crystal  symmetry  case  method  remark  result  expt.
NbBrCl  P3m1  cell parameters taken from VBrCl  HSE06+D3(BJ)  doubtful: a missing or small moment may come from starting with too little spin, or none  calculated Eg 0.0 eV  -
ordered Ge0.25Sn0.625Si0.125  Cmm2  biaxially strained by +3% in the (001) plane  DFT-PBEsol  without LO-TO splitting  highest Γ-point phonon frequency 314 cm-1  -
BiSbF6  Amm2  -  EV93  doubtful  directionally averaged hole effective mass (harmonic mean) 2.538 mₑ  -
YAgS2  P-3m1  cell parameters taken from YAgSe2  DFT (LDA)  -  calculated minimum direct band gap 1.582 eV  -
Li2SnO3  Cmc21  -  hybrid DFT (HSE06)  -  calculated minimum direct band gap 3.786 eV  -
dititanium nitride  P-3m1  under +2.4% shear between [11-20] and [1-100]  hybrid DFT (HSE06)  without LO-TO splitting  highest Γ-point phonon frequency 607 cm-1  -
MgCd2HgS4  Pm  -  DFT (r2SCAN)  -  unit-cell parameter a 6.725 Å; cell parameter along the b axis 4.141 Å; unit-cell edge length c 7.136 Å; ρ 4.829 g/cc; mean nearest-neighbour distance 2.499 Å; cell angle beta (conventional cell) 90.04 °  -
LuInGa  P-6m2  -  DFT (r2SCAN)  -  cell volume per atom 21 Å^3/atom  -
BiAsO4  I41/a  -  r2SCAN+rVV10  -  formation energy per atom -1.5 eV per atom  BiAsO4 (phase not stated): formation enthalpy -795.21 kJ/mol (298.15 K)
AcTlSe2  R-3m  -  DFT (r2SCAN)  -  formation energy per atom -1.7 eV per atom  -
BaLaTe2  C2/m  -  optB86b-vdW  -  average DOS within approximately ±0.4 eV of the Fermi level 0.625 states/eV per atom  -
Ta4Cu3  P6/mmm  -  PET-MAD-S 1.6 (machine-learned potential)  -  lowest Γ-point phonon frequency excluding acoustic modes (imaginary reported as negative) 110.3 cm-1  -
Sb2GeO5  Cmc2_1  -  DFT-PBEsol  -  electron band mass 0.58 mₑ  -
Cd4SSeTe2  I-42m  -  DFT (LDA)  -  cell volume per atom 30 Å^3/atom  -
Ti3C2  P-3m1  -  DFT (LDA)  -  average DOS within approximately ±0.2 eV of the Fermi level 0.599 states/eV per atom  -
chalcostibite copper antimony disulfide  -  at 8 gigapascals  DFT-PBEsol  -  cell volume per atom 18 Å^3/atom  CuSbS2 (Pnma) at ambient pressure: volume 20.70 Å³/atom (diffraction)
La3Au3Sb2AsH3  R3  -  DFT-PBEsol  doubtful: the gap is so narrow that the bands may be inverted  electron band mass 0.66 mₑ  -
ordered Zr2Sn0.5Ge0.5  Imma  -  hybrid DFT (HSE06)  -  average DOS within approximately ±0.4 eV of the Fermi level 0.613 states/eV per atom; formation energy referenced to the P4/nmm phases of Zr2Ge and Zr2Sn 27.06 meV atom⁻¹  -
Mo2Al  Cmcm  -  hybrid DFT (HSE06)  -  bulk modulus K 219 GPa  -
SO3  P21/c  +3% biaxial strain in the (010) plane, other dimensions held  r2SCAN+D3(BJ)  -  strain energy 1.788 meV atom⁻¹; mean in-plane stress σ∥ (positive = tensile) 0.667 GPa  -
CsRbMg2As2  P4mm  -  DD-RSH-CAM  -  calculated minimum direct band gap 2.006 eV  -
Sc2InGaN4  R3m  uniaxially strained by +0.8% along [0001]  hybrid DFT (HSE06)  -  calculated minimum direct band gap 2.586 eV  -
Ag2ScInS4  I-4  +2.4% shear strain between [001] and [100]  DFT-PBEsol  -  lowest Γ-point phonon frequency excluding acoustic modes (imaginary reported as negative) 30.98 cm-1; ⟨ε∞⟩ 7.168; zero-frequency electronic refractive index (directional average) 2.677  -
Hf3SiO8  P-43m  -  DFT (LDA)  -  calculated minimum direct band gap 4.307 eV  -
AgCdCl3  C2/m  -  DFT (r2SCAN)  -  electron band mass 0.35 mₑ  -
LaAgMgGa4  P4/mmm  -  hybrid DFT (HSE06)  -  formation energy per atom -0.3 eV per atom  -
MgZrIrIn  F-43m  biaxially strained by +1.5% in the (001) plane  DFT (r2SCAN)  without LO-TO splitting  highest Γ-point phonon frequency 291 cm-1  -
TaPd2  Immm  -  hybrid DFT (HSE06)  -  formation energy per atom -0.6 eV per atom  -
ZnPb4SSe4  Imm2  -  DFT (r2SCAN)  -  cell volume per atom 27 Å^3/atom  -
Rb2Li2CaZnSe4  C222  -  PBEsol+D3(BJ)  -  formation energy per atom -1.3 eV per atom  -
YZnNiGe2  I-4m2  -  DFT-PBEsol  without LO-TO splitting  highest Γ-point phonon frequency 267 cm-1  -
Ba2MgSe2I2  I4/mmm  -  SevenNet-0 (machine-learned potential)  -  formation energy per atom -1.8 eV per atom  -